DFT results

According to DFT (PBE), GaBAs2 in P-4m2, No. 115 has a mass density of 5.175 g/cc, an average nearest-neighbor distance of 2.236 Å, a lattice parameter a of 3.691 Å, a unit-cell parameter c of 5.425 Å and a mean distance between the gallium site and the 4 closest atoms of 2.418 Å. According to DFT (PBE), Hf2CSi in R-3m, No. 166 ((0001)-plane biaxial strain: +2%, cell clamped out of plane) (remark: doubtful) has an energy relative to the unstrained structure of 13.35 meV/atom. Measurements on unstrained Li2PtGa (F-43m) find a volume of 13.97 Å³/atom (diffraction). At the DFT (PBEsol) level, Li2PtGa in F-43m (+1.5% biaxial strain in the (110) plane) shows a volume per atom of 13.9 A^3/atom. According to DFT (PBE), Pb3PtCo2Hf3 in P-6, No. 174 has a net spin moment of 0.00 μB per atom. At the DFT (PBEsol) level, KInP2S7 in C2 shows a ΔE_f of -0.54 eV atom⁻¹. At the PET-OMat-S (machine-learned potential) level, HfV3O8 in P2/m shows a G_Hill of 107.9 GPa and an aggregate Young's modulus Y (VRH) of 277.6 GPa. According to SCAN, Ni4SiGe3 in Pmn21 (+3% uniaxial strain along [001]) has an electronic density of states near the Fermi level (within about 0.4 eV) of 0.318 states/eV per atom. Measurements on InAuLi2 (F-43m) find a volume of 16.90 Å³/atom (diffraction). At the PET-OMAD-S (machine-learned potential) level, InAuLi2 in F-43m, No. 216 shows a volume per atom of 16.7 A^3/atom. At the DFT (PBE) level, SnPbSSe in R3m shows a volume per atom of 27.5 A^3/atom. According to DFT (PBE), HfCrC in Pnma (on the lattice of HfMoC) has an electronic density of states near the Fermi level (within about 0.4 eV) of 0.765 states/eV per atom. According to PET-OMat-S (machine-learned potential), Mg2LiNaF6 in Amm2, No. 38 ((100) in-plane biaxial strain of -2%) has a volume per atom of 10.7 A^3/atom. According to PBE+D3(BJ), WTaSe4 in C2/m, No. 12 (under uniaxial strain of +1% in the [001] direction) has an average lateral strain of -0.169 %. At the revPBE level, MoWS2Se2 in Pm, No. 6 ((001) in-plane biaxial strain of -3%) (remark: doubtful) shows a CBM effective mass of 0.47 m_e. According to DFT (PBE), Bi4ZnMgO12 in Pm, No. 6 ((001) in-plane biaxial strain of -1.6%) (remark: doubtful: the gap is so narrow that the bands may be crossed or inverted) has a calculated E_g (direct) of 0.043 eV. According to DFT (PBE), Zn4SiS6 in Cc, No. 9 (remark: doubtful: the cell isn't fully relaxed) has a ΔE_f of -0.76 eV atom⁻¹. Measurements on unstrained MnAs (NiAs type, P63/mmc) find an ordered moment of 3.5 μB (powder, for Mn, 130 K, magnetic form factor extrapolated to zero scattering vector, neutron diffraction). According to AM05, manganese arsenide in P6_3/mmc, No. 194 (with the lattice vectors of MnSb) has an electronic density of states near the Fermi level (within about 0.2 eV) of 0.550 states/eV per atom, a Fermi velocity averaged over the Fermi surface of 4.629 10⁵ m/s, a spin polarization near E_F of 12.01 % and a largest on-site spin moment of 3.434 μ_B. According to DFT (PBEsol), alpha-quartz silica in P3_121, No. 152 ((0001) in-plane biaxial strain of -1%) has an energy relative to the unstrained structure of 0.781 meV/atom and a mean in-plane stress σ_∥ (positive = tensile) of -0.823 GPa. At the DFT (PBEsol) level, Ag2FBr in P4/mmm shows a volume per atom of 19.0 A^3/atom. At the DFT (PBEsol) level, Zn3MgO4 in P3m1, No. 156 shows a mass density of 5.004 g/cc, an average nearest-neighbor distance of 1.969 Å, a lattice parameter a of 3.236 Å, a unit-cell parameter c of 10.41 Å and a mean distance between the oxygen site and the 4 closest atoms of 1.972 Å. At the AM05 level, Sn4HfGe3 in P3m1 (remark: doubtful: the gap is so narrow that the bands may be crossed or inverted) shows a calculated E_g (direct) of 0.057 eV. According to r2SCAN+D3(BJ), Al2PSb in P4/mmm (at 3 GPa) has a calculated VBM–CBM gap of 0.00 eV. At the PBE0@PBE level, SnSiO4 in P63 (at 12 GPa) shows a calculated VBM–CBM gap of 5.60 eV. At the DFT (PBEsol) level, PbCdS2 in P4/mmm shows a mass density of 7.010 g/cc, an average nearest-neighbor distance of 2.827 Å, a lattice parameter a of 4.010 Å, a unit-cell parameter c of 5.654 Å and a mean distance between the sulfur site and the 6 closest atoms of 2.832 Å. According to PBE+D3(BJ), Ga4TeSe2S in R3m (+1.2% biaxial strain in the (0001) plane) has a volume per atom of 25.4 A^3/atom. At the DFT (PBEsol) level, Ti6BSi2 in P-62m, No. 189 ((0001) in-plane biaxial strain of -0.8%) shows a strain along the (0001) plane normal of 0.660 %. According to DFT (PBEsol), Heusler InNi2Mg in Fm-3m, No. 225 ((001) in-plane biaxial strain of -0.75%) (remark: doubtful: it includes the strain energy of another functional's geometry) has an energy relative to the unstrained structure of -1.329 meV/atom. At the DFT (PBEsol) level, PdTi in Pm-3m, No. 221 (with the lattice vectors of HfPd) shows an average nearest-neighbor distance of 2.841 Å and a mean distance between the titanium site and the 8 closest atoms of 2.841 Å. At the DFT (PBEsol) level, calcium magnesium silicide in Pnma, No. 62 shows a longest Ca–neighbour distance in the first coordination sphere of 3.458 Å. According to DFT (r2SCAN), MgNaSb in P4/nmm, No. 129 (with the lattice vectors of NaMgBi) has a G_Hill of 15.50 GPa, an aggregate Young's modulus Y (VRH) of 38.10 GPa, a second-order elastic constant C11 of 59.65 GPa, a second-order elastic constant C12 of 1.53 GPa and a second-order elastic constant C13 of 11.20 GPa. According to hybrid DFT (HSE06), AlYSc2O6 in P-6m2, No. 187 (under 16 GPa) has a calculated E_g (direct) of 5.301 eV. Measurements on HgS (F-43m) find a volume of 25.05 Å³/atom (diffraction). At the DFT (LDA) level, wurtzite mercury sulfide in P6_3mc, No. 186 shows a volume per atom of 24.8 A^3/atom. According to DFT (PBE), AlSc2N3 in I-4m2, No. 119 (remark: without LO-TO splitting) has an ω_max(Γ) of 684 1/cm.